* CdO (P3m1): HISS calculated largest energy gap near the Fermi level 1.826 eV, calculated E_LUMO − E_HOMO 1.826 eV [experiment: CdO (Fm-3m): optical gap = 2.1 eV (mostly optical data, may exceed electronic gap)]
* InGaAlP3 (P2_1), neutral missing Ga atom (VGa), supercell of 24 atoms: HSE06 calculated largest energy gap near the Fermi level 1.738 eV, calculated E_LUMO − E_HOMO 0.000 eV
* NiBi2F8, two-dimensional (2D) nanosheet: HISS calculated largest energy gap near the Fermi level 6.120 eV, calculated E_LUMO − E_HOMO 6.120 eV, maximum local spin moment 1.812 μ_B
* alpha-Li2O, Hg incorporated on the Li sublattice (HgLi), sublattice concentration 1/32: HSE06 calculated largest energy gap near the Fermi level 2.720 eV, calculated E_LUMO − E_HOMO 1.341 eV, cell spin magnetic moment 1 μ_B, maximum local spin moment 0.159 μ_B [experiment: undoped Li2O (Fm-3m): band gap = 8.0 eV]
* Ga6P4AsSb (P3m1), Ge substituting for P (site 4 of 4), 1 in 16: HSE06 (remark: doubtful) calculated largest energy gap near the Fermi level 0.903 eV, cell spin magnetic moment 0.000 μ_B, maximum local spin moment 0.000 μ_B
* Ba2SrCaS4 (P2/m), P incorporated on the S sublattice (PS) (next to 3 Ba, 1 Ca and 2 Sr), sublattice concentration 1/16: RS-DDH (remark: doubtful: the run may have ended in a false, metastable or unconverged electronic or spin state) calculated largest energy gap near the Fermi level 1.958 eV, calculated E_LUMO − E_HOMO 0.000 eV
* MgCdZn8Te10 (P1), neutral Zn-on-Te antisite defect (ZnTe) (site 8 of 10), supercell of 40 atoms: r2SCAN calculated largest energy gap near the Fermi level 0.375 eV, calculated E_LUMO − E_HOMO 0.000 eV
* chalcopyrite ZnSnAs2 (I-42d), Ti substituting for Sn, 25% Ti: AM05 calculated largest energy gap near the Fermi level 0.518 eV, calculated E_LUMO − E_HOMO 0.518 eV [experiment: undoped ZnSnAs2 (I-42d): band gap = 0.7 eV]
* Sc4N2Se3 (C2/m), O substituting for N, 1 in 6: HSE06 calculated largest energy gap near the Fermi level 1.884 eV, calculated E_LUMO − E_HOMO 0.000 eV
* scheelite-type LaAsO4: r²SCANh calculated largest energy gap near the Fermi level 5.984 eV, calculated E_LUMO − E_HOMO 5.984 eV
* Cs2PtH4 (P42/mnm): HSE06 calculated largest energy gap near the Fermi level 4.386 eV, calculated E_LUMO − E_HOMO 4.386 eV
* CsLiHgSe2 (I-4m2), Co incorporated on the Li sublattice (CoLi), sublattice concentration 1/5: r2SCAN (remark: doubtful: the moment doesn't fit the electron count, so bands are partly filled on this k-mesh) calculated largest energy gap near the Fermi level 0.973 eV, calculated E_LUMO − E_HOMO 0.000 eV
* Mg2Cd2ZnS5 (Cm), Cu incorporated on the Zn sublattice (CuZn), sublattice concentration 1/5: HSE06 calculated largest energy gap near the Fermi level 1.591 eV, calculated E_LUMO − E_HOMO 1.378 eV, cell spin magnetic moment 1 μ_B, maximum local spin moment 0.571 μ_B
* fergusonite LaNbO4 (C2/c): HSE06 calculated largest energy gap near the Fermi level 5.465 eV, calculated E_LUMO − E_HOMO 5.465 eV [experiment: band gap = 4.35 eV (monoclinic fergusonite, powder, UV-vis diffuse reflectance)]
* Ga2S2Te (I4_1md), Ca incorporated on the Ga sublattice (CaGa), 6.25% Ca-doped: HSE06 (remark: doubtful: the cells may differ in a second way, such as a distortion that only some of them made, so their differences needn't come from the stated change) calculated largest energy gap near the Fermi level 2.345 eV
* LaLuO3 (R-3), neutral La-on-Lu antisite defect (LaLu), supercell of 30 atoms: PBE0-1/3 calculated largest energy gap near the Fermi level 6.895 eV, calculated E_LUMO − E_HOMO 6.895 eV [experiment: undoped LaLuO3 (perovskite, Pnma): optical gap = 5.6 eV]
* Pb2CdSn3S6 (P-1), Al substituting for Cd, 1 in 4: PBEsol calculated largest energy gap near the Fermi level 0.347 eV, calculated E_LUMO − E_HOMO 0.000 eV
* CaThBr6 (Pmma): RS-DDH calculated largest energy gap near the Fermi level 3.910 eV, calculated E_LUMO − E_HOMO 3.910 eV
* ZrSn2SSe5 (Cm): revM06 calculated largest energy gap near the Fermi level 2.540 eV, calculated E_LUMO − E_HOMO 2.540 eV
* Ga2Te5 (I4/m), Nb incorporated on the Te sublattice (NbTe) (3-fold site), sublattice concentration 1/20: HSE06 calculated largest energy gap near the Fermi level 0.614 eV, calculated E_LUMO − E_HOMO 0.614 eV, cell spin magnetic moment 1 μ_B, maximum local spin moment 0.703 μ_B [experiment: Ga2Te5 (I4/m): smallest direct gap = 1.36 eV (film, optical absorption corrected for scattering)]
* zinc-blende GaN, neutral N interstitial (N(i)), supercell of 32 atoms: PBEsol+D3(BJ) calculated largest energy gap near the Fermi level 1.147 eV, calculated E_LUMO − E_HOMO 0.000 eV [experiment: undoped GaN (F-43m): band gap = 3.28 eV]
* SrCa2N2 (P-3m1): DD-r²SCANH calculated largest energy gap near the Fermi level 3.198 eV, calculated E_LUMO − E_HOMO 3.198 eV
* SnSiGe2 (P1): HSE06 calculated largest energy gap near the Fermi level 0.687 eV, calculated E_LUMO − E_HOMO 0.687 eV
* Ag2HgSiS3Se (Cm), Fe incorporated on the Si sublattice (FeSi), sublattice concentration 1/4: r²SCANh calculated largest energy gap near the Fermi level 0.814 eV, calculated E_LUMO − E_HOMO 0.000 eV, cell spin magnetic moment 4 μ_B, maximum local spin moment 3.644 μ_B
* WO3 (P4/nmm), Hf substituting for W, 25% Hf: HSE06 (remark: doubtful: the cells may be in different spin or electronic states, so their differences needn't come from the stated change) calculated largest energy gap near the Fermi level 2.181 eV [experiment: undoped WO3 (P21/c): band gap = 2.8 eV (approximate)]
* AgGa3As2Se2 (P-4m2): HSE06 calculated largest energy gap near the Fermi level 0.978 eV, calculated E_LUMO − E_HOMO 0.978 eV
* Na2Li2HfO4 (C2/m), neutral missing O atom (VO) (4-fold site), supercell of 27 atoms: HSE06 calculated largest energy gap near the Fermi level 3.410 eV, calculated E_LUMO − E_HOMO 1.364 eV
* BiGaO3 (R-3), N incorporated on the O sublattice (NO), sublattice concentration 1/24: r²SCAN+D4 calculated largest energy gap near the Fermi level 1.718 eV, calculated E_LUMO − E_HOMO 1.718 eV
* W3MoS4Te4, Se incorporated on the S sublattice (SeS) (site 2 of 2) in a sheet, sublattice concentration 1/12: HISS calculated largest energy gap near the Fermi level 1.915 eV, calculated E_LUMO − E_HOMO 1.915 eV
* SnZrS3 (Pnma), Bi incorporated on the Zr sublattice (BiZr), sublattice concentration 1/8: r²SCAN+SOC calculated largest energy gap near the Fermi level 1.241 eV, calculated E_LUMO − E_HOMO 0.000 eV [experiment: undoped SnZrS3 (Pnma): band gap = 1.16 eV (powder, optical measurement)]
* Fr2RbLuF6 (Fm-3m): HISS calculated largest energy gap near the Fermi level 8.613 eV, calculated E_LUMO − E_HOMO 8.613 eV
* W3MoSSe7 (Cm), neutral Mo-on-W antisite defect (MoW) (next to 6 Se), supercell of 24 atoms: GFN1-xTB (tight binding) calculated largest energy gap near the Fermi level 1.204 eV, calculated E_LUMO − E_HOMO 1.204 eV